Computed values

Li2LuMnSe4 [P2/m, monoclinic] / PET-OMat-S (machine-learned potential) / formation energy -1.19 eV/atom
LiYbAg2Sb2 [P-3m1, trigonal] / DFT (PBEsol) (remark: doubtful: the average over energy may be far from the value at the Fermi level itself, and can even change the other way) / density of states within about 0.2 eV of the Fermi level 1.070 states/eV per atom
Ag2Li2TiS4 [I-42m, tetragonal] / PBE0 / onset of strong absorption (10 per μm) 3.995 eV / reflectance at 589 nm 16.24 % / refractive index at 589 nm 2.350 / extinction coefficient at 589 nm 0.000 / refractive index at 193 nm 1.409 / extinction coefficient at 193 nm 1.249
LaFe4Al8 [I4/mmm, tetragonal], (001)-plane biaxial strain: -1.5% / DFT (PBEsol) / magnetic moment 0.41 μB/atom
Ti6Al2PN [C2/m] / HSEsol / calculated band gap 0.00 eV
HgGaSe2 [I4/mcm], at 2 GPa / GAM / density of states within about 0.2 eV of the Fermi level 0.494 states/eV per atom
ZrGeO4 [P4/nbm] / r²SCAN+D3(BJ) / electron effective mass 1.19 m_e
PbHgS2 [I-42d, tetragonal] / DFT (r2SCAN) / formation energy -0.29 eV/atom
CSe2 [Pnma, orthorhombic] / HSE06+D3 / volume 33.5 Å³/atom
TiIrSi [Pnma, orthorhombic] / r²SCAN+SOC / formation energy -1.06 eV/atom
C2H7N3O2 [P-1, triclinic] / DD-PBE0 / calculated band gap 6.98 eV
KCaHf2O6 [Cmmm, orthorhombic] / SevenNet-0 (machine-learned potential) / bulk modulus 130 GPa
AgScTe2 [I-42d, tetragonal] / DFT (PBEsol) / bulk modulus 45 GPa
IrNiAg3Pt2 [Cm, monoclinic], cell parameters taken from IrNiCu2Ag3 / DFT (r2SCAN) / density of states within about 0.2 eV of the Fermi level 0.661 states/eV per atom / spin polarisation near the Fermi level -31.18 % / largest spin moment on one atom 0.900 μB
YSi2 [Fm-3m, cubic] / PET-MAD-S 1.6 (machine-learned potential) / energy relative to the I41/amd structure 819.6 meV/atom
NbMo3Se7Te [P3m1, trigonal], (0001)-plane biaxial strain: +2% / rev-vdW-DF2 / calculated band gap 0.00 eV
TaHf7N4 [P3m1, trigonal], (0001)-plane biaxial strain: -1.6% / hybrid DFT (HSE06) / volume 14.8 Å³/atom
CdZn5O6 [P3m1] / DFT (PBEsol) / volume 12.4 Å³/atom
ilmenite-type ZnSiO3 [R-3, rhombohedral] / hybrid DFT (HSE06) / volume 9.0 Å³/atom [experimental value: ZnSiO3 (C2/c): volume = 11.05 Å³/atom (diffraction)]
CsPbBr3 [P4/mbm, tetragonal], (001)-plane biaxial strain: +1.2% / DFT (r2SCAN) / volume 41.5 Å³/atom [experimental value: unstrained CsPbBr3 (Pnma): volume = 39.66 Å³/atom (293 K, diffraction)]
MnFeCo3Ni3 [Cccm], +1% biaxial strain in the (001) plane / MEAM (force field) / energy relative to the unstrained cell 1.676 meV/atom / mean in-plane stress, positive in tension 2.360 GPa
MgCd3Se3Te [Pmm2, orthorhombic], (001)-plane biaxial strain: -0.5% / PET-OMAD-S (machine-learned potential) / energy relative to the unstrained cell 0.375 meV/atom / mean in-plane stress, positive in tension -0.522 GPa
Y2PbSi [Amm2, orthorhombic] / DFT (PBEsol) / lowest optical phonon at the zone centre (negative if imaginary) 90.35 cm⁻¹
CaYIr2Ga [Imm2, orthorhombic] / HISS / calculated band gap 0.00 eV